## Co3S4 (Fd-3m)
vdW-DF-cx results
m_spin(Co): 0.00 μ_B

## B11 ZrAg
PET-OMATPES (a learned potential that was trained on r2SCAN), at its own relaxed structure and not DFT's results
volume: 20 Å3/atom
experiment: volume 19.85 Å³/atom (diffraction)

## BaFeF4 (Cmc21, #36)
r2SCAN+U results
E_f: -3.4 eV atom⁻¹

## Eu2ZnGe2OS6 (P-421m)
PBE+D3 results
volume: 22 Å3/atom

## orthorhombic PdSe2 (Pbca)
rVV10 results
volume: 22 Å3/atom
experiment: volume 21.20 Å³/atom (diffraction)

## YAlO3 perovskite
r2SCAN0 results
ion-clamped dielectric constant: 3.56
experiment: electronic permittivity 3.7 (orthorhombic distorted perovskite (Pbnm), single crystal, along c, 300 K, spectroscopic ellipsometry)

## TiS3 (P21/m, #11)
r2SCANh results
E_f: -1.2 eV atom⁻¹

## Pt2B (P63/mmc, #194)
PBEsol results
E_f: -0.2 eV atom⁻¹

## braunite (Mn7SiO12)
HSE06 results
theoretical band gap: 1.8 eV

## scheelite-type CaMoO4 (I41/a)
MS2 results
volume: 13 Å3/atom
experiment: volume 12.99 Å³/atom (298 K, diffraction)

## GdAl2 (Fd-3m, #227)
vdW-DF3-opt2 results
volume: 20 Å3/atom

## Heusler Ni2VSn
HSE06+D3 results
volume: 13 Å3/atom
experiment: volume 13.74 Å³/atom (diffraction)

## Cd4P2I3 (Pbca, #61)
PBE0 results
lattice parameter a: 12.701 Å
lattice parameter b: 13.085 Å
c: 12.812 Å
experiment: a = 12.654, b = 12.89, c = 12.725 Å (diffraction, on the paper's own axes)

## perovskite BaZrS3 (Pnma, #62)
HSE06 results
theoretical smallest direct gap: 1.79 eV
experiment: band gap 1.73 eV (perovskite, direct, UV-Vis and photoluminescence)

## rutile SnO2 (P42/mnm, #136)
r2SCAN results
orientation-averaged shear modulus G: 98.4 GPa
polycrystalline elastic modulus E: 255 GPa
isotropic Poisson ratio ν: 0.295
c11: 254 GPa
c12: 174 GPa
c13: 152 GPa
experiment: shear modulus 101.8 GPa (rutile), Young's modulus 263 GPa (298 K), Poisson's ratio 0.291 (polycrystal, 293 K), C11 262 GPa (single crystal, ultrasonic pulse superposition), C12 177 GPa (single crystal, ultrasonic pulse superposition), C13 155.5 GPa (cassiterite (rutile structure), 298 K)

## C14 HfMn2 (P63/mmc)
PBEsol results
E_f: -0.2 eV atom⁻¹
experiment: formation enthalpy -60.9 kJ/mol (powder, high-temperature direct synthesis calorimetry)

## Th2S3 (Pnma)
RPBE results
theoretical band gap: 0.0 eV

## Fe2B2O5 (P-1, #2)
PBE+U results
volume: 11 Å3/atom

## HoAu3 (Pmmn)
OFR2 results
lattice parameter a: 4.971 Å
lattice parameter b: 6.053 Å
c: 5.065 Å
experiment: a = 4.966, b = 6.06, c = 5.086 Å (diffraction, on the paper's own axes)

## B2 TiOs (Pm-3m, #221)
r2SCANh results
volume: 15 Å3/atom
experiment: volume 14.47 Å³/atom (diffraction)

## TlAsSe2 (P21/c, #14)
r2SCAN+rVV10 results
theoretical band gap: 1.2 eV

## wolframite NiWO4
optB86b-vdW results
E_f: -1.8 eV atom⁻¹
experiment: formation enthalpy -1128.8 kJ/mol (monoclinic, 298 K)

## orthorhombic K3SbS4
revPBE+D3 results
remark: the highest of several in any direction
Γ-point LO phonon wavenumber: 375 cm^-1

## La3CuGeSe7 (P63, #173), at the r2SCAN+rVV10 geometry
mTASK results
theoretical band gap: 2.0 eV
experiment: band gap 2.0 eV (hexagonal, approximate value)